DFT results

- Fe5Ni2 (C2/m), (100) surface, 8.2 Å film: r2SCAN net magnetic moment μ 2.20 Bohr magnetons per atom
- Heusler FeCo2Ge (Fm-3m): PBEsol net magnetic moment μ 1.34 Bohr magnetons per atom [observed: saturation moment per atom = 1.435 μB (full-Heusler)]
- CdI2-type FeBr2 (P-3m1), sheet, 2 layers: RPBE net magnetic moment μ 1.33 Bohr magnetons per atom
- bcc Fe: PBE net magnetic moment μ 2.16 Bohr magnetons per atom [observed: saturation moment per atom = 2.22 μB (from saturation magnetisation)]
- MnSe (001) surface (Fm-3m, #225), thickness t = 10.5 Å: PBE (remark: not the ground state) net magnetic moment μ 2.32 Bohr magnetons per atom
- NiAs-type CrTe (10-10) surface, thickness t = 3.5 Å: PBEsol net magnetic moment μ 1.99 Bohr magnetons per atom
- Pr2TiAlO6 (R-3): HSE03 net magnetic moment μ 0.50 Bohr magnetons per atom
- NaMnP (100) surface (P4/nmm, #129), thickness t = 7.4 Å: PBEsol net magnetic moment μ 0.66 Bohr magnetons per atom
- Ni, thin (11-20)-oriented layer, around 8 angstroms thick, outermost nickel swapped out for palladium: LDA net magnetic moment μ 0.59 Bohr magnetons per atom
- FeCoB2 (010) surface (Amm2, #38), thickness t = 7.2 Å: r2SCAN+rVV10 net magnetic moment μ 0.66 Bohr magnetons per atom
- α-Sr2VO4 (001) surface, thickness t = 6.3 Å: r2SCAN net magnetic moment μ 0.14 Bohr magnetons per atom
- FeB-type MnB (Pnma, #62): PBE net magnetic moment μ 0.93 Bohr magnetons per atom [observed: saturation moment per atom = 0.9153 μB (polycrystal, 96.2% dense, 5 K, SQUID magnetometry)]